First-principles data

Task: estimate the DFT (PBEsol) result for CdAg2SiTe4 (I-42m).
Answer: elastic constant C33 59.82 GPa, elastic constant C44 21.04 GPa, Poisson's ratio (Hill average) 0.358, longitudinal speed of sound in a polycrystal 3.414 km/s, transverse speed of sound in a polycrystal 1.605 km/s and elastic Debye temperature 172.0 K

Task: estimate the DFT (PBEsol) result for La4CS2 (Cmmm).
Answer: bulk modulus 64 GPa

Task: estimate the AM05 result for NiAs-type MgSe (P63/mmc).
Answer: volume 20.8 Å³ per atom

Task: estimate the HSE06 hybrid DFT result for ScZrRuCu (F-43m) (remark: doubtful).
Answer: mean Fermi velocity 5.554 10⁵ m/s

Q: What does r2SCAN meta-GGA give for Ga2In3As5 (Imm2) (remark: doubtful: the gap is so narrow that the bands may be inverted)?
A: The hole mass (harmonic mean over directions) is 0.054 m_e.

Task: estimate the revM11 result for In3Al3Sb2As4 (P3m1).
Answer: theoretical band gap 4.88 eV

Task: estimate the HSE06 hybrid DFT result for α-zinc pyrovanadate (C2/c) (-1.5% strain along [001], no Poisson relaxation).
Answer: theoretical band gap 4.22 eV

Q: What does DFT (PBEsol) give for Sn3Co6V2Ti (Immm) (P = 4 GPa) (remark: without LO-TO splitting)?
A: The top optical phonon is 278 cm⁻¹.

Q: What does PET-OMat-S (machine-learned potential) give for Mn4S3Te (Cm) (remark: not the ground state)?
A: The volume is 24.4 Å³ per atom.

Task: estimate the PET-OMAD-S (machine-learned potential) result for GaAgCl3Br (P1) (uniaxial strain ε = +2% along [100]).
Answer: volume 29.9 Å³ per atom

Q: What does r2SCAN meta-GGA give for Nb2MoCo (P4/mmm) (+3.6% uniaxial strain along [001], other dimensions held)?
A: The lowest optical phonon at the zone centre (negative if imaginary) is 101.5 cm⁻¹.

Q: What does DFT (PBEsol) give for AlGe2Sb (I-42d) (biaxially strained by +1.6% in the (001) plane, cell otherwise fixed)?
A: The lowest optical phonon at the zone centre (negative if imaginary) is 60.98 cm⁻¹.

Q: What does PET-OMat-S (machine-learned potential) give for Ta2Al5Co (Cmmm) (remark: not the ground state)?
A: The energy of formation is -0.19 eV per atom.

Task: estimate the DFT (PBEsol) result for Hg6S5Se (P3m1).
Answer: elastic constant C44 13.09 GPa, Poisson's ratio (Hill average) 0.378, longitudinal speed of sound in a polycrystal 3.202 km/s, transverse speed of sound in a polycrystal 1.416 km/s and elastic Debye temperature 160.8 K

Task: estimate the optB88-vdW result for CrVB (Ima2).
Answer: volume 9.9 Å³ per atom

Q: What does BEEF-vdW give for In2Ag (Fm-3m)?
A: The volume is 26.7 Å³ per atom.
Experimentally, In2Ag (I4/mcm) has a volume of 22.17 Å³/atom (diffraction).

Q: What does HSEsol give for SnSiGe2 (P-4m2)?
A: The theoretical smallest direct gap is 0.658 eV.

Q: What does r2SCAN meta-GGA give for rubidium hexabromostannate (I4/m) (remark: without LO-TO splitting)?
A: The top optical phonon is 212 cm⁻¹.

Q: What does BEEF-vdW give for Hf3Sb (Pm-3m)?
A: The lowest optical phonon at the zone centre (negative if imaginary) is 125.1 cm⁻¹.

Task: estimate the r2SCAN meta-GGA result for Mg2Cd5STe6 (R3m).
Answer: lowest optical phonon at the zone centre (negative if imaginary) 17.30 cm⁻¹

Q: What does GLLB-SC give for Ca3NF3 (P21/m)?
A: The theoretical band gap is 5.40 eV.

Task: estimate the Stillinger-Weber (force field) result for Zn4Cd2S3Se3 (P3m1).
Answer: lowest optical phonon at the zone centre (negative if imaginary) 41.37 cm⁻¹

Task: estimate the r2SCAN+D3(BJ)-ATM+SOC result for PdTi2 (P4/nmm).
Answer: density of states within about 0.2 eV of the Fermi level 1.190 states/eV per atom

Task: estimate the HSE06 hybrid DFT result for HfNbSi2CGe3 (Cm).
Answer: theoretical band gap 0.00 eV

Task: estimate the rMS-RPBEl result for TiNbNi2Zn2 (P-3m1) (+2% uniaxial strain along [1-100]).
Answer: theoretical band gap 0.00 eV

Task: estimate the PET-OMat-S (machine-learned potential) result for Al5Ir (Pmmm).
Answer: lowest optical phonon at the zone centre (negative if imaginary) 108.3 cm⁻¹

Task: estimate the HSE12 result for HgAg2GeSe3Te (Cm) (P = 4 GPa).
Answer: theoretical smallest direct gap 0.880 eV

Task: estimate the r2SCAN+D4 result for La6Te4SO (C2/m) (P = 8 GPa).
Answer: theoretical band gap 0.00 eV

Task: estimate the PBE0 result for BiBa2Cs2Sb (P-4m2) (remark: without LO-TO splitting).
Answer: top optical phonon 103 cm⁻¹

Task: estimate the r2SCAN+SOC result for Cu6SnWSe4S4 (Imm2).
Answer: energy of formation -0.44 eV per atom

Task: estimate the PBEsol+D3(BJ) result for Cd2HgZnS4 (Pmm2) (remark: doubtful).
Answer: hole mass (harmonic mean over directions) 0.273 m_e

Q: What does HSE06 hybrid DFT give for BiSbIn2O6 (Pmn21)?
A: The theoretical band gap is 3.13 eV.